Calculated properties

[DFT-HSE06] Li2Mg3GeSi [R3m]: calculated bandgap = 0.37 eV
[DFT-HSE06] Cu2MgSiSe2S2 [Fmm2]: calculated bandgap = 2.42 eV
[DFT-r2SCAN] Mg2Ta2FeCoIr2 [P-4m2]: calculated bandgap = 0.00 eV
[DFT-HSE06] Tl2Hg3S4 [C2/c]: calculated bandgap = 2.32 eV [experiment: optical gap = 2.05 eV (at an unstated temperature)]